Task: estimate the hybrid DFT (HSE06) result for AlSnSeS (Ima2).
Answer: enthalpy of formation -0.71 eV/atom

Q: What does MS-B86bl give for monoclinic WTi2O6 (#5)?
A: The density of electronic states g(E) within roughly 0.4 eV on either side of the Fermi level is 0.377 states/eV per atom, the spin polarization P close to the Fermi level is 28.06 % and the highest spin magnetic moment among all atomic sites is 0.787 μB.

Q: What does rVV10 give for monoclinic SbSeI (antimony selenoiodide) (#12)?
A: The average volume per atom is 33.6 Å³ per atom.
Experimentally, SbSeI (Pnma) has a volume of 31.15 Å³/atom (diffraction).

Q: What does PET-OMAD-S (machine-learned potential) give for K2Li2SeTe (P4mm)?
A: The average volume per atom is 26.4 Å³ per atom.

Q: What does DFT-PBEsol give for Ru2NiCu (R-3m)?
A: The stiffness matrix element C13 is 145.5 GPa, the stiffness matrix element C33 is 448.3 GPa, the stiffness matrix element C44 is 107.3 GPa, the isotropic Poisson ratio (VRH) is 0.311, the longitudinal wave speed cL in a polycrystal is 6.156 km s⁻¹ and the transverse sound velocity vt of the polycrystalline aggregate is 3.222 km s⁻¹.

Q: What does DFT (r2SCAN) give for monoclinic PtAu2 (#12)?
A: The distance from gold to the closest atom in its first coordination shell is 2.843 Å and the longest Au–neighbour distance in the first coordination sphere is 2.914 Å.

Q: What does mBEEF give for B2 nickel monoaluminide (uniaxial strain ∥ [110]: +1%)?
A: The density of electronic states g(E) within roughly 0.2 eV on either side of the Fermi level is 0.396 states/eV per atom, the average electron speed at the Fermi level is 7.315 10⁵ m/s, the E(ε) − E(0) is 1.129 meV atom⁻¹ and the axial stress under uniaxial loading (tensile positive) is 2.999 GPa.

Task: estimate the hybrid DFT (HSE06) result for monoclinic RhPt5 (#12).
Answer: density of electronic states g(E) within roughly 0.2 eV on either side of the Fermi level 1.274 states/eV per atom, arithmetic mean of the Voigt and Reuss shear moduli 35.25 GPa, Young's modulus E in the Hill approximation 101.5 GPa, isotropic Poisson ratio (VRH) 0.439, longitudinal wave speed cL in a polycrystal 4.016 km s⁻¹ and transverse sound velocity vt of the polycrystalline aggregate 1.325 km s⁻¹

Q: What does DFT (LDA) give for rhombohedral CuGeSbTe (#160)?
A: The average volume per atom is 26.3 Å³ per atom.

Task: estimate the PET-OMat-S (machine-learned potential) result for rhombohedral LaPtPdIn (#160).
Answer: stiffness matrix element C44 26.36 GPa, isotropic Poisson ratio (VRH) 0.340, longitudinal wave speed cL in a polycrystal 3.489 km s⁻¹, transverse sound velocity vt of the polycrystalline aggregate 1.716 km s⁻¹ and ΘD (elastic) 203.1 K

Task: estimate the rVV10 result for hexagonal TiCoGe (#189).
Answer: magnetization M 0.10 μB per atom

Q: What does DFT (r2SCAN) give for tetragonal Ag2AlBS4 (#82) (+0.75% isotropic strain within the (001) plane)?
A: The calculated direct band gap is 2.716 eV.

Task: estimate the DFT-PBEsol result for hexagonal ZrIrGe (#189).
Answer: bulk modulus K 211 GPa

Task: estimate the RS-DDH result for monoclinic BClBrI (#11).
Answer: calculated energy gap 6.20 eV

Q: What does DFT-PBEsol give for monoclinic Cs2ThAu2Se4 (#12)?
A: The ΘD (elastic) is 118.4 K.

Q: What does DFT (LDA) give for cubic VPdSb (#216) (2.5 GPa)?
A: The magnetization M is 0.67 μB per atom.